Calculated properties

compound	symmetry	functional	calculated band gap [eV]	measured
Rb2CuMnCl6	P42/mnm	PBE	0.1	-
NaTl2SbCl6	Fm-3m	HSEsol	3.5	-
Zr4NiP	P4/mcc	r2SCAN	0.0	-
lithium calcium aluminium fluoride (LiCAF)	-	PBE	7.7	optical gap = 11.07 eV (VUV absorption edge at 112 nm)
Rb2Na3(N3)5	C2/m	r2SCAN	4.4	-
MgH(BH4)	I212121	DD-RSH-CAM	7.4	-
Cs2MgGe4	F-43m	HSE06	1.7	-
AgZnVO4	Pc	r2SCAN	2.7	-
CrMoCl6	P-31m	HSE06	2.6	-
Rb2HgF4	R3m	HSE06	4.2	-
BaGa2Ge2O8	C2/c	r2SCAN+rVV10	4.1	-
NaLu2NbO6	Pnnm	HSE06	4.9	-
Ba5P4	Cmce	HSE06	1.5	-
NbI2Cl2	Immm	DD-r2SCANH with spin-orbit coupling	2.2	-
CdV2O5Cl2	C2/m	HSE06	1.5	-
dilithium metasilicate (Li2SiO3)	Cc	r2SCAN0	8.4	-